First-principles data

LaAuO in P4/nmm | HISS | elastic constant C13 56.18 GPa | elastic constant C33 113.0 GPa | elastic constant C44 10.64 GPa | Poisson's ratio (Hill average) 0.361 | longitudinal speed of sound in a polycrystal 3.413 km/s | transverse speed of sound in a polycrystal 1.591 km/s
AuSiAs in R3m | DFT (PBEsol) | elastic constant C13 39.93 GPa | elastic constant C33 320.8 GPa | elastic constant C44 12.02 GPa | Poisson's ratio (Hill average) 0.309
TaPd2Ga in P4/mmm | DFT (PBEsol) | elastic constant C13 177.6 GPa | elastic constant C33 241.9 GPa | elastic constant C44 103.0 GPa | Drude plasma energy (mean over directions) 6.009 eV | Drude plasma energy (in the basal plane) 6.258 eV | resistivity times mean free path, ρλ (mean over directions) 8.735 10⁻¹⁶ Ω m²
Cd3Be4S6Se in R3m | DFT (PBEsol) | elastic constant C13 47.24 GPa | elastic constant C33 167.9 GPa | elastic constant C44 27.92 GPa | Poisson's ratio (Hill average) 0.307 | longitudinal speed of sound in a polycrystal 5.293 km/s | transverse speed of sound in a polycrystal 2.792 km/s
CaMoS4 in I41/a | DFT-LDA | elastic constant C13 38.92 GPa | elastic constant C33 61.51 GPa | elastic constant C44 13.16 GPa | Poisson's ratio (Hill average) 0.371 | longitudinal speed of sound in a polycrystal 4.556 km/s | transverse speed of sound in a polycrystal 2.060 km/s
Mg2Zn4SeTe5 in P3m1 | DFT (PBEsol) | elastic constant C13 28.74 GPa | elastic constant C33 86.06 GPa | elastic constant C44 13.37 GPa | Poisson's ratio (Hill average) 0.328 | longitudinal speed of sound in a polycrystal 3.739 km/s | transverse speed of sound in a polycrystal 1.891 km/s
Sr4Sb2O in I4mm | r2SCAN meta-GGA | elastic constant C13 25.38 GPa | elastic constant C33 53.90 GPa | elastic constant C44 27.18 GPa | Poisson's ratio (Hill average) 0.223 | longitudinal speed of sound in a polycrystal 4.100 km/s | transverse speed of sound in a polycrystal 2.447 km/s
NaBiZr2O6 in R3 | DFT (PBEsol) | elastic constant C13 66.54 GPa | elastic constant C33 162.5 GPa | elastic constant C44 60.97 GPa | Poisson's ratio (Hill average) 0.272 | longitudinal speed of sound in a polycrystal 5.603 km/s | transverse speed of sound in a polycrystal 3.134 km/s
Cu3Ag in P-6m2 | HISS | elastic constant C13 67.09 GPa | elastic constant C33 184.9 GPa | elastic constant C44 27.39 GPa | Poisson's ratio (Hill average) 0.351 | longitudinal speed of sound in a polycrystal 4.175 km/s | transverse speed of sound in a polycrystal 1.999 km/s
SrSn2N2 in R-3m | vdW-DF2 | elastic constant C13 12.29 GPa | elastic constant C33 22.28 GPa | elastic constant C44 6.11 GPa | Poisson's ratio (Hill average) 0.295
Nb2SiP in P4mm | DFT (PBEsol) | elastic constant C13 109.4 GPa | elastic constant C33 362.0 GPa | elastic constant C44 59.24 GPa | Drude plasma energy (mean over directions) 4.411 eV | Drude plasma energy (in the basal plane) 5.036 eV | Drude plasma energy (along c) 2.766 eV
ordered BeS0.8Te0.2 in I-4m2 | DFT (PBEsol) | elastic constant C13 58.60 GPa | elastic constant C33 139.1 GPa | elastic constant C44 71.78 GPa | Poisson's ratio (Hill average) 0.225 | longitudinal speed of sound in a polycrystal 7.187 km/s | transverse speed of sound in a polycrystal 4.281 km/s
YTeH in P63/mmc | optPBE-vdW | elastic constant C13 33.84 GPa | elastic constant C33 140.5 GPa | elastic constant C44 58.16 GPa | Poisson's ratio (Hill average) 0.191 | longitudinal speed of sound in a polycrystal 4.785 km/s | transverse speed of sound in a polycrystal 2.957 km/s
CsScS2 in R-3m | DFT-LDA | elastic constant C13 35.12 GPa | elastic constant C33 129.3 GPa | elastic constant C44 37.01 GPa | Poisson's ratio (Hill average) 0.251 | longitudinal speed of sound in a polycrystal 5.041 km/s | transverse speed of sound in a polycrystal 2.908 km/s
InAl3P2Sb2 in P-4m2 | HSE06 hybrid DFT | elastic constant C13 49.11 GPa | elastic constant C33 99.37 GPa | elastic constant C44 46.63 GPa | Poisson's ratio (Hill average) 0.265 | Vickers hardness (empirical estimate) 5.579 GPa | longitudinal speed of sound in a polycrystal 5.370 km/s
ZrCoSi2 in R-3m | HSEsol | elastic constant C13 105.2 GPa | elastic constant C33 272.8 GPa | elastic constant C44 114.3 GPa | Poisson's ratio (Hill average) 0.259 | longitudinal speed of sound in a polycrystal 7.367 km/s | transverse speed of sound in a polycrystal 4.201 km/s
hcp Ru | DFT (PBEsol) | elastic constant C13 190.2 GPa | elastic constant C33 719.3 GPa | elastic constant C44 209.8 GPa | Poisson's ratio (Hill average) 0.239 | longitudinal speed of sound in a polycrystal 7.143 km/s | transverse speed of sound in a polycrystal 4.184 km/s; vs measured: C13 = 167.9 GPa (hcp, single crystal, 173 K), C33 = 640.5 GPa, C44 = 180.6 GPa (hcp, single crystal, 298 K, adiabatic), Poisson's ratio = 0.25 (hcp, 298 K, annealed), longitudinal speed of sound = 6530 m/s (hcp, 293 K), transverse speed of sound = 3.93 km/s (single crystal, 295 K)
Rb2CsTeH in P4/mmm | DFT (PBEsol) | elastic constant C13 3.39 GPa | elastic constant C33 33.47 GPa | elastic constant C44 6.98 GPa | Poisson's ratio (Hill average) 0.211 | longitudinal speed of sound in a polycrystal 2.608 km/s | transverse speed of sound in a polycrystal 1.578 km/s
Ca2HgO3 in R-3m | DFT (PBEsol) | elastic constant C13 60.67 GPa | elastic constant C33 245.2 GPa | elastic constant C44 3.85 GPa | Poisson's ratio (Hill average) 0.397
CaCu2SiS4 in I-42m | PBEsol+U+D4 | elastic constant C13 65.07 GPa | elastic constant C33 53.79 GPa | elastic constant C44 25.87 GPa | Poisson's ratio (Hill average) 0.390 | longitudinal speed of sound in a polycrystal 4.851 km/s | transverse speed of sound in a polycrystal 2.062 km/s
TaPtAl in I4mm | HSE06 hybrid DFT | elastic constant C13 156.8 GPa | elastic constant C33 313.8 GPa | elastic constant C44 142.1 GPa | Poisson's ratio (Hill average) 0.302 | longitudinal speed of sound in a polycrystal 4.865 km/s | transverse speed of sound in a polycrystal 2.592 km/s
SrCaNBr in P-3m1 | SG4 | elastic constant C13 26.44 GPa | elastic constant C33 101.6 GPa | elastic constant C44 28.81 GPa | Poisson's ratio (Hill average) 0.247 | longitudinal speed of sound in a polycrystal 4.821 km/s | transverse speed of sound in a polycrystal 2.796 km/s
YLuPAsO8 in I-4m2 | DFT (PBEsol) | elastic constant C13 98.98 GPa | elastic constant C33 343.6 GPa | elastic constant C44 68.69 GPa | Poisson's ratio (Hill average) 0.311 | longitudinal speed of sound in a polycrystal 6.393 km/s | transverse speed of sound in a polycrystal 3.349 km/s
VPd2Cu in P4/mmm | DFT (PBEsol) | elastic constant C13 161.3 GPa | elastic constant C33 266.7 GPa | elastic constant C44 111.5 GPa | Poisson's ratio (Hill average) 0.320 | longitudinal speed of sound in a polycrystal 5.500 km/s | transverse speed of sound in a polycrystal 2.828 km/s